DFT results

Calculations on trigonal Nb5SiC6 (space group P31m, #157) with revTPSS (remark: doubtful: it includes the strain energy of another functional's geometry) yield a formation energy per atom of -0.3 eV atom⁻¹.

With AM05, we obtain for cubic Ni2WSb (space group Fm-3m, #225) (remark: doubtful) a formation energy per atom of 0.3 eV atom⁻¹.

With PW91, we obtain for MgZn3Cd2O6 (space group Cm) (-2% biaxial strain in the (100) plane) a volume of 13 Å3/atom.

Calculations on wurtzite InP (+3% strain applied along the [0001] axis) with revPBE yield a calculated smallest direct gap of 0.246 eV. Measurements on InP (P63mc) find a band gap of 1.42 eV (nanostructure, 300 K, photoluminescence).

With GGA-PBEsol, we obtain for HfVSn2S8 (space group C2/m) (on the lattice of TiVSn2S8) a D(E) averaged from about 0.4 eV below to about 0.4 eV above EF of 0.366 states/eV per atom, a spin polarization near EF of 49.79 % and a largest atomic spin magnetic moment of 0.883 μ_B.

With HSE06@PBE, we obtain for rhombohedral ordered Ga1.5Al0.5O3 (space group R3, #146) (-3% isotropic strain within the (0001) plane) a calculated smallest direct gap of 5.192 eV. In experiments on Ga1.5Al0.5O3 (alloy, monoclinic beta, C2/m), the band gap is 5.15 eV (film, XPS energy loss onset).

With GGA-PBEsol, we obtain for Pd2NiGe2Si (space group P-4m2) a formation energy per atom of -0.4 eV atom⁻¹.

Calculations on cubic PbHfO3 (Pmmm initial structure) with PBE+rVV10L yield a formation energy per atom of -2.6 eV atom⁻¹.

With GGA-PBEsol, we obtain for a sheet of SnGeBi4Te8 a calculated smallest direct gap of 0.481 eV.

Calculations on an ultrathin sheet of SnPtS2Se2 with GGA-PBEsol yield an ionization potential (IP) of 5.9 eV.

With GGA-PBEsol, we obtain for monoclinic ordered Sn0.75Ge0.25O2 (space group C2/m, #12) a calculated band gap of 0.9 eV.

With HSE06@PBE, we obtain for WMo3O12 (space group Pm) (+1.5% uniaxial strain along [100]) a calculated smallest direct gap of 4.228 eV.